First-principles data

| compound | space group | system | functional | remark | result | experiment |
|---|---|---|---|---|---|---|
| Zr₂N | P4₂/mnm | -4.5% biaxial strain in (001), no Poisson relaxation | PBEsol | - | calculated band gap 0.00 eV | - |
| Al₃Pt₂ | P-3m1 | pressure: 10 GPa | MACE-MPA-0 (machine-learned potential) | - | volume 15.3 Å³/atom | - |
| cubic HfO2 | Fm-3m | - | PBE | - | energy relative to the P21/c structure 82.21 meV/atom | - |
| PbLi₃ | Fm-3m | - | PBE | - | lowest optical phonon at the zone centre (negative if imaginary) 191.1 cm⁻¹ | - |
| Ga₂YN₃ | P-3m1 | constrained to the YSc₂N₃ lattice | HSE03 | - | calculated band gap 1.57 eV | - |
| brannerite-type CdV2O6 | C2/m | +2% biaxial strain in the (010) plane | PBEsol | - | hole mass (harmonic mean over directions) 1.178 m_e; energy relative to the unstrained cell 3.113 meV/atom; mean in-plane stress, positive in tension 2.076 GPa | - |
| cinnabar-type HgSe | P3₂21 | - | SevenNet-l3i5+D3(BJ) (machine-learned potential) | - | volume 26.1 Å³/atom | HgSe (F-43m): volume = 28.15 Å³/atom (diffraction) |
| SiSn | Imm2 | - | LDA | - | volume 25.7 Å³/atom | - |
| MgGe₂O₅ | Cmcm | pressure: 5 GPa | HSE06 | - | calculated band gap 4.51 eV | - |
| K3CuCr2O8 | P-3m1 | - | PBE | - | calculated band gap 1.17 eV | - |
| Ga5AlN6 | Cm | -1.2% biaxial strain in the (001) plane | PBE | - | calculated band gap 2.44 eV | - |
| Re3As2S3 | P-62m | - | PBEsol | - | formation energy 0.16 eV/atom | - |
| SnC | P63mc | +3% biaxial strain in the (0001) plane | r2SCAN | doubtful | energy relative to the unstrained cell 28.16 meV/atom | - |
| La₂F₃Br₃ | P-6 | - | WC | - | volume 21.4 Å³/atom | - |
| AlB2P3 | P-6m2 | - | LDA | - | density of states within about 0.4 eV of the Fermi level 0.242 states/eV per atom | - |
| Al₂NI | P-6m2 | constrained to the Ga₂NI lattice | rVV10 | - | density of states within about 0.2 eV of the Fermi level 0.189 states/eV per atom | - |
| BaSr2MnF10 | Cmcm | - | PBE+U | - | net magnetic moment 0.21 μB/atom | - |
| BiMgCsH₆ | P3m1 | - | HSE06@PBE | - | calculated smallest direct gap 4.071 eV | - |
| Sn₂KCl₅ | I4/mcm | pressure: 4 GPa | PET-OMAD-S (machine-learned potential) | - | volume 22.7 Å³/atom | - |
| MnTe | P6₃/mmc | ε_biax = +1% in the (0001) plane | PBEsol | - | lattice constant a 4.011 Å; density 7.089 g/cm³; mean distance to the nearest neighbour 2.778 Å; shortest distance from Mn to its first shell of neighbours 2.778 Å; strain normal to the (0001) plane -0.811 % | unstrained MnTe (NiAs type, P63/mmc): a = 4.12, c = 6.7 Å (composition may deviate from nominal); unstrained MnTe (hexagonal, P63/mmc): density = 6 g/cm³ (298 K) |
| Al₄Ni₄Co₃ | P3m1 | - | r2SCAN | doubtful: it includes the strain energy of another functional's geometry | formation energy -0.25 eV/atom | - |
| Ga₂InNi₆Mn₃ | P-3m1 | ε_biax = +2.4% in the (0001) plane | r2SCAN | - | net magnetic moment 1.24 μB/atom | - |
| MgCdZn2S4 | P3m1 | -0.75% biaxial strain in the (0001) plane | PBEsol | - | volume 21.1 Å³/atom | - |
| YAlBN3 | P3m1 | - | MACE-MPA-0 (machine-learned potential) | - | lowest optical phonon at the zone centre (negative if imaginary) -253.7 cm⁻¹ | - |